Q: What does PBE+D3(BJ) give for monoclinic ordered Hf0.5Zr0.5Cl2F2 [P2, no. 3]?
A: The volumetric mass density is 3.600 g/cm³, the mean nearest-neighbour distance is 2.142 Å, the cell length a is 5.677 Å, the cell parameter along the b axis is 7.036 Å, the lattice parameter c is 5.737 Å and the angle β between the conventional lattice vectors a and c is 101.2 degrees.

Q: What does DFT-PBEsol give for trigonal Hf2NbO6 [P-3m1, no. 164]?
A: The volumetric mass density is 9.586 g/cm³, the mean nearest-neighbour distance is 2.162 Å, the cell length a is 3.536 Å, the lattice parameter c is 8.731 Å and the mean distance d_avg of the 8 nearest atoms from the Nb site is 2.156 Å.

Q: What does DFT-PBE give for trigonal ZnBeSeTe [P3m1, no. 156]?
A: The volumetric mass density is 5.044 g/cm³, the mean nearest-neighbour distance is 2.358 Å, the cell length a is 4.019 Å, the lattice parameter c is 6.611 Å and the mean distance d_avg of the 4 nearest atoms from the Be site is 2.410 Å.

Q: What does DFT-PBE give for hexagonal TaCrN2 [P-6m2, no. 187] (remark: not the ground state)?
A: The volumetric mass density is 11.13 g/cm³, the mean nearest-neighbour distance is 2.123 Å, the cell length a is 2.870 Å, the lattice parameter c is 5.458 Å and the mean distance d_avg of the 6 nearest atoms from the Cr site is 2.098 Å.

Task: estimate the DFT-PBEsol result for trigonal Hg2Sb2Te5 [P-3m1, no. 164] (P-3m1-type order, 43% pairs of dissimilar atoms).
Answer: volumetric mass density 8.090 g/cm³, mean nearest-neighbour distance 3.008 Å, cell length a 4.344 Å and lattice parameter c 32.22 Å

Task: estimate the DFT-PBEsol result for tetragonal Ba2ScTaO6 [P4/mmm, no. 123].
Answer: volumetric mass density 7.171 g/cm³, mean nearest-neighbour distance 2.163 Å, cell length a 4.085 Å, lattice parameter c 8.279 Å and mean distance d_avg of the 6 nearest atoms from the Sc site 2.092 Å

Q: What does DFT-PBEsol give for h-ScN?
A: The volumetric mass density is 3.728 g/cm³, the mean nearest-neighbour distance is 2.131 Å, the cell length a is 3.690 Å, the lattice parameter c is 4.453 Å and the mean distance d_avg of the 4 nearest atoms from the Sc site is 2.155 Å.
Measurements on ScN (cubic, Fm-3m) find a density of 4.21 g/cm³ (theoretical density).

Q: What does DFT-PBEsol give for Cr3Si-type Ta3Si?
A: The volumetric mass density is 14.53 g/cm³, the mean nearest-neighbour distance is 2.611 Å, the cell length a is 5.072 Å and the mean distance d_avg of the 14 nearest atoms from the Ta site is 2.947 Å.
As measured, Ta3Si (PTi3 type, P42/n) has a density of 14.11 g/cm³.

Q: What does rev-vdW-DF2 give for orthorhombic ordered SnS0.5Se0.5 [Pmn21, no. 31]?
A: The volumetric mass density is 5.578 g/cm³, the mean nearest-neighbour distance is 2.716 Å, the cell length a is 4.108 Å, the cell parameter along the b axis is 11.46 Å, the lattice parameter c is 4.406 Å and the mean distance d_avg of the 3 nearest atoms from the Sn site is 2.746 Å.

Task: estimate the DFT (LDA) result for monoclinic CaCdSi2O6 [C2/c, no. 15].
Answer: volumetric mass density 4.286 g/cm³, mean nearest-neighbour distance 1.738 Å, cell length a 9.981 Å, cell parameter along the b axis 9.297 Å, lattice parameter c 5.211 Å and angle β between the conventional lattice vectors a and c 102.4 degrees

Q: What does DFT-PBEsol give for δ-HfN?
A: The volumetric mass density is 14.06 g/cm³, the mean nearest-neighbour distance is 2.249 Å, the cell length a is 4.497 Å and the mean distance d_avg of the 6 nearest atoms from the Hf site is 2.249 Å.
As measured, it has a density of 13.8 g/cm³ (NaCl type, X-ray density) and a = 4.51 Å (cubic, powder).

Q: What does DFT-PBE give for HfTaW4 [F-43m]?
A: The volumetric mass density is 16.86 g/cm³, the mean nearest-neighbour distance is 2.824 Å, the cell length a is 7.555 Å and the mean distance d_avg of the 16 nearest atoms from the Ta site is 3.167 Å.

Q: What does DFT-PBE give for cubic Tl3NbSe4 [I-43m, no. 217]?
A: The volumetric mass density is 6.532 g/cm³, the mean nearest-neighbour distance is 2.743 Å, the cell length a is 8.040 Å and the mean distance d_avg of the 4 nearest atoms from the Nb site is 2.418 Å.

Q: What does DFT-PBE give for tetragonal ordered Sc0.75Ga0.25N [I4/mmm, no. 139]?
A: The volumetric mass density is 4.855 g/cm³, the mean nearest-neighbour distance is 2.218 Å, the cell length a is 4.480 Å, the lattice parameter c is 8.883 Å and the mean distance d_avg of the 6 nearest atoms from the Ga site is 2.229 Å.

Task: estimate the PBE+D3(BJ) result for tetragonal LiBiO2 [P4mm, no. 99].
Answer: volumetric mass density 7.433 g/cm³, mean nearest-neighbour distance 2.051 Å, cell length a 3.939 Å, lattice parameter c 3.571 Å and mean distance d_avg of the 4 nearest atoms from the Li site 1.988 Å

Q: What does DFT-r2SCAN give for HfCoPdSi2 [Cmme]?
A: The volumetric mass density is 9.292 g/cm³, the mean nearest-neighbour distance is 2.391 Å, the cell length a is 5.373 Å, the cell parameter along the b axis is 9.908 Å, the lattice parameter c is 5.371 Å and the mean distance d_avg of the 4 nearest atoms from the Pd site is 2.395 Å.

Task: estimate the DFT-PBEsol result for orthorhombic TiNbO4 [Cmmm, no. 65].
Answer: volumetric mass density 5.145 g/cm³, mean nearest-neighbour distance 1.982 Å, cell length a 6.621 Å, cell parameter along the b axis 6.756 Å, lattice parameter c 2.955 Å and mean distance d_avg of the 6 nearest atoms from the Nb site 2.022 Å

Task: estimate the DFT-PBEsol result for hexagonal NdAuPb [P63mc, no. 186].
Answer: volumetric mass density 11.96 g/cm³, mean nearest-neighbour distance 2.942 Å, cell length a 4.791 Å, lattice parameter c 7.661 Å and mean distance d_avg of the 3 nearest atoms from the Pb site 2.857 Å

Task: estimate the DFT-PBEsol result for trigonal Cs2PdC2 [P-3m1, no. 164].
Answer: volumetric mass density 4.639 g/cm³, mean nearest-neighbour distance 2.216 Å, cell length a 5.589 Å, lattice parameter c 5.243 Å and mean distance d_avg of the 3 nearest atoms from the Cs site 3.274 Å
Experimentally, it has a = 5.624, c = 5.298 Å (diffraction).

Q: What does DFT-PBE give for orthorhombic Mn2AlC2 [Cmmm, no. 65]?
A: The volumetric mass density is 5.876 g/cm³, the mean nearest-neighbour distance is 1.983 Å, the cell length a is 2.601 Å, the cell parameter along the b axis is 12.80 Å, the lattice parameter c is 2.731 Å and the mean distance d_avg of the 2 nearest atoms from the C site is 1.601 Å.

Q: What does DFT-r2SCAN give for orthorhombic Hf3TaSi8 [C222, no. 21]?
A: The volumetric mass density is 8.387 g/cm³, the mean nearest-neighbour distance is 2.591 Å, the cell length a is 8.511 Å, the cell parameter along the b axis is 8.788 Å, the lattice parameter c is 4.982 Å and the mean distance d_avg of the 10 nearest atoms from the Hf site is 2.781 Å.

Task: estimate the DFT-r2SCAN result for Pb4S3Te [R-3m].
Answer: volumetric mass density 7.659 g/cm³, mean nearest-neighbour distance 3.030 Å, cell length a 4.323 Å, lattice parameter c 42.30 Å and mean distance d_avg of the 6 nearest atoms from the Pb site 3.058 Å

Q: What does DFT-PBEsol give for tetragonal double perovskite Sr2GaSbO6?
A: The volumetric mass density is 6.282 g/cm³, the mean nearest-neighbour distance is 2.100 Å, the cell length a is 5.527 Å, the lattice parameter c is 8.008 Å and the min. NN distance for Ga is 1.974 Å.
In the lab, it shows a density of 6.22 g/cm³ (tetragonal) and a = 7.88 Å (tetragonal).

Q: What does DFT-PBEsol give for Mg2Cd3Hg3O8 [Pm]?
A: The volumetric mass density is 7.580 g/cm³, the mean nearest-neighbour distance is 2.070 Å, the cell length a is 6.062 Å, the cell parameter along the b axis is 3.458 Å, the lattice parameter c is 11.93 Å and the angle β between the conventional lattice vectors a and c is 102.2 degrees.